## strontium ruthenium niobium oxide (Sr$_2$RuNbO$_6$) in P4/mbm
MACE-MPA-0 (machine-learned potential) results
enthalpy of formation: -2.50 eV atom⁻¹

## TaNbN2 in Pm
DFT (PBEsol) results
enthalpy of formation: -1.37 eV atom⁻¹

## potassium tin selenide (K$_2$Sn$_2$Se$_5$) in C2/c, at 3 GPa
DFT (LDA) results
harmonic average of the effective mass of holes over crystal directions: 0.718 m₀

## SnSi$_2$C$_3$ in P3m1
optB88-vdW results
average electron effective mass: 0.32 m₀

## PbGe$_3$Se$_8$ in Cmmm
PET-OMat-S (machine-learned potential) results
volume per atom: 26.3 A^3/atom

## ordered TaSi$_{0.5}$Ge$_{0.5}$ in Pmm2, +0.5% uniaxial strain along [010]
PET-OMAD-S (machine-learned potential) results
remark: without LO-TO splitting
highest Γ-point phonon frequency: 376 cm-1

## Pd2Ga in P-62m
DFT (PBE) results
density of states at the Fermi level: 0.381 states/eV per atom

## K$_2$As$_2$SnS$_6$ in P$\bar{3}$, +0.75% uniaxial strain along [11-20]
DFT (r2SCAN) results
theoretical E$_g$^dir: 1.974 eV

## tin zinc oxide (Sn$_5$ZnO$_6$) in Pmm2, +1% uniaxial strain along [010]
PBE+D3(BJ) results
volume per atom: 17.3 A^3/atom

## indium monosulfide, 2D sheet, +1.5% uniaxial strain in its plane, at right angles to a shortest lattice vector, other dimensions held
DFT (PBEsol) results
electron affinity χ: 4.55 eV

## AlB$_3$N$_4$ in R3m
PBE+D3 results
average electron effective mass: 0.46 m₀

## ordered Cd$_{0.5}$Hg$_{0.5}$Se in R3m
MACE-MPA-0 (machine-learned potential) results
volume per atom: 30.7 A^3/atom

## ordered Zr$_{0.5}$Ti$_{0.5}$Si in Pmmn
RPBE results
volume per atom: 17.0 A^3/atom

## ordered W$_{0.5}$Mo$_{0.5}$S$_2$, 2D sheet, +0.75% biaxial strain in its plane
HSE06@PBE results
IP: 6.00 eV

## In2GaAlO6 in R3, +2% biaxial strain in the (0001) plane
r2SCAN+D4 results
harmonic average of the effective mass of holes over crystal directions: 2.540 m₀

## Cd7S5Se2 in R3m, +1% uniaxial strain along [1-100]
DFT (PBEsol) results
lattice parameter a: 4.200 Å
cell parameter along the c axis: 71.50 Å
density ρ: 5.078 g/cm3
average nearest-neighbour interatomic distance: 2.546 Å
minimum first-shell distance around S: 2.522 Å
largest S–ligand distance in the first coordination shell: 2.546 Å

## CuAlTi2O6 in R3
hybrid DFT (HSE06) results
theoretical band gap: 2.24 eV

## ZrSi$_3$O$_8$ in Fmm2, -3% uniaxial strain along [001]
RPBE results
theoretical E$_g$^dir: 4.985 eV

## rhombohedral antimony in R$\bar{3}$m
DFT (r2SCAN) results
volume per atom: 31.3 A^3/atom
experimental value: volume 29.99 Å³/atom (78 K, diffraction)

## ordered Mg$_{0.4}$Zn$_{0.6}$O in Cm, +3% shear strain between [010] and [001]
DFT (PBEsol) results
average nearest-neighbour interatomic distance: 1.970 Å
minimum first-shell distance around O: 1.961 Å
largest O–ligand distance in the first coordination shell: 1.989 Å

## ordered Ga$_{0.5}$Al$_{0.5}$N in P3m1, -1% uniaxial strain along [1-100]
LAK results
strain energy: 1.325 meV per atom
tension-positive uniaxial stress: -3.355 GPa

## Hg3S2Se in P-3m1
WC results
remark: doubtful: it includes the strain energy of another functional's geometry
enthalpy of formation: -0.09 eV atom⁻¹

## CdMgNF in P3m1, at 6 GPa
DFT (LDA) results
wavenumber of the lowest-lying optical phonon at the Brillouin zone centre (negative if imaginary): 63.59 cm-1

## gold vanadium oxide (AuVO$_2$) in R$\bar{3}$m, no spin
PBE+D3(BJ) results
volume per atom: 13.1 A^3/atom